{"compound": "SnCuO2", "space_group": "P4mm", "method": "vdW-DF-cx", "remark": "doubtful: it relaxed to a cell whose proportions differ from the given one's by over 8%; without LO-TO splitting", "highest Γ-point phonon frequency [cm⁻¹]": 526}
{"compound": "Ti2SiGe", "space_group": "C2/m", "method": "DFT (PBE)", "remark": "without LO-TO splitting", "highest Γ-point phonon frequency [cm⁻¹]": 336}
{"compound": "Ge5C3", "space_group": "Amm2", "method": "GFN1-xTB (tight binding)", "remark": "without LO-TO splitting", "highest Γ-point phonon frequency [cm⁻¹]": 629}
{"compound": "NiO", "space_group": "Fm-3m", "method": "DFT (PBEsol)", "remark": "not the ground state; doubtful; without LO-TO splitting", "highest Γ-point phonon frequency [cm⁻¹]": 337, "experiment": "highest zone-centre phonon 399 cm⁻¹ (at room temperature, by infrared reflectivity, on a single crystal)"}
{"compound": "SiGe", "space_group": "Pmma", "method": "GFN1-xTB (tight binding)", "remark": "without LO-TO splitting", "highest Γ-point phonon frequency [cm⁻¹]": 434, "experiment": "Si0.5Ge0.5 (diamond-type random alloy, Fd-3m): highest zone-centre phonon 490 cm⁻¹ (film, 300 K, Raman scattering)"}
{"compound": "HgCdSSe", "space_group": "P3m1", "system": "ε = +1.6% along [0001], all other strain components zero", "method": "PBEsol+D3", "remark": "without LO-TO splitting", "highest Γ-point phonon frequency [cm⁻¹]": 278}
{"compound": "ZnCdMg2O4", "space_group": "P4/mmm", "system": "+3% (001) biaxial strain", "method": "SevenNet-l3i5 (machine-learned potential)", "remark": "without LO-TO splitting", "highest Γ-point phonon frequency [cm⁻¹]": 585}
{"compound": "Mo3Ag", "space_group": "Cmmm", "method": "SevenNet-l3i5 (machine-learned potential)", "remark": "without LO-TO splitting", "highest Γ-point phonon frequency [cm⁻¹]": 216}
{"compound": "MgZn3O4", "space_group": "I-42m", "system": "+3% biaxial strain in the (100) plane", "method": "DFT (PBE)", "remark": "without LO-TO splitting", "highest Γ-point phonon frequency [cm⁻¹]": 510}
{"compound": "Ga5InAs6", "space_group": "P3m1", "system": "-1% [0001] uniaxial strain", "method": "r2SCAN meta-GGA", "remark": "without LO-TO splitting", "highest Γ-point phonon frequency [cm⁻¹]": 282}
{"compound": "YLaO3", "space_group": "P-3m1", "method": "DFT (PBE)", "remark": "without LO-TO splitting", "highest Γ-point phonon frequency [cm⁻¹]": 528}
{"compound": "Ta2O5", "space_group": "Cmmm", "system": "-2% [010] uniaxial strain", "method": "CHGNet 0.3.0 (machine-learned potential)", "remark": "without LO-TO splitting", "highest Γ-point phonon frequency [cm⁻¹]": 813}
{"compound": "Ge3Si", "space_group": "R3m", "system": "(0001) biaxial strain, ε_∥ = -2.25%, ε_⊥ = 0", "method": "PET-OMat-S (machine-learned potential)", "remark": "without LO-TO splitting", "highest Γ-point phonon frequency [cm⁻¹]": 402}
{"compound": "B1 LiH", "system": "-3% [110] uniaxial strain", "method": "PBE+D3(BJ)", "remark": "without LO-TO splitting", "highest Γ-point phonon frequency [cm⁻¹]": 745, "experiment": "unstrained LiH (Fm-3m): highest zone-centre phonon 590.4 cm⁻¹ (zone-centre TO phonon)"}
{"compound": "Sn2Cu3Ag3", "space_group": "Pm", "method": "MACE-MPA-0 (machine-learned potential)", "remark": "without LO-TO splitting", "highest Γ-point phonon frequency [cm⁻¹]": 158}
{"compound": "AlB5N3P3", "space_group": "C2", "method": "GFN1-xTB (tight binding)", "remark": "without LO-TO splitting", "highest Γ-point phonon frequency [cm⁻¹]": 1279}